[r2SCAN meta-GGA] CsMg4Ga2Ge2 in P4/mmm, #123: volume = 23.2 Å³ per atom
[r2SCAN+rVV10] MgZnGe2As4 in I-4, #82: volume = 23.4 Å³ per atom
[r2SCAN meta-GGA] Cu3NbPdTe4 in P-43m, #215: volume = 24.7 Å³ per atom
[r2SCAN meta-GGA] Cu2Al2Se3S in C2: volume = 20.7 Å³ per atom
[r2SCAN meta-GGA] PbSe2 (lead diselenide) in I4/mcm, #140: volume = 27.3 Å³ per atom
[r2SCAN+rVV10] KLiBe2F6 in P3, #143: volume = 16.4 Å³ per atom
[HSE06 hybrid DFT] KMgH3 in Pm-3m: volume = 12.8 Å³ per atom [expt.: volume 13.04 Å³/atom (diffraction)]
[HSE06 hybrid DFT] Rb2Li2GeO4 in P-1, #2: volume = 15.2 Å³ per atom
[r2SCAN+rVV10] Sr2TaCu3P4 in P-3m1, #164: volume = 19.6 Å³ per atom
[r2SCAN meta-GGA] ScOBr (scandium oxide bromide) in Pmmn, #59: volume = 20.9 Å³ per atom [expt.: volume 20.36 Å³/atom (293 K, diffraction)]
[r2SCAN+D4] α-lithium iodate: volume = 13.1 Å³ per atom [expt.: volume 13.44 Å³/atom (diffraction)]
[r2SCAN+rVV10] Na3YF6 (trisodium yttrium hexafluoride) in Fm-3m, #225: volume = 15.8 Å³ per atom
[r2SCAN+rVV10] Li3HSe in Pm-3m, #221: volume = 12.1 Å³ per atom
[r2SCAN meta-GGA] K2PbF6 in P31c: volume = 16.8 Å³ per atom
[HSE06 hybrid DFT] Sr2CdAs2 in Cmc2_1, #36: volume = 29.0 Å³ per atom [expt.: volume 28.52 Å³/atom (150 K, diffraction)]
[r2SCAN meta-GGA] K2Hg3Sb in P-6m2: volume = 32.8 Å³ per atom
[r2SCAN+rVV10] ZrTi(CN2)N2 in P3m1, #156: volume = 11.5 Å³ per atom
[r2SCAN meta-GGA] KNa3S4 in P-6m2, #187: volume = 24.1 Å³ per atom
[r2SCAN meta-GGA] PrHF2 in I4/mmm, #139: volume = 11.7 Å³ per atom
[r2SCAN meta-GGA] BaPd3Zn2 in P6/mmm, #191: volume = 19.0 Å³ per atom
[r2SCAN meta-GGA] Ba8Ge in Fm-3m: volume = 63.7 Å³ per atom
[r2SCAN meta-GGA] CdZn(SCN)4 in C2: volume = 30.4 Å³ per atom
[r2SCAN+rVV10] CaIr2B2 in Fddd, #70: volume = 14.5 Å³ per atom [expt.: volume 14.59 Å³/atom (diffraction)]
[r2SCAN meta-GGA] CaPbTi2O6 in Pmm2, #25: volume = 13.0 Å³ per atom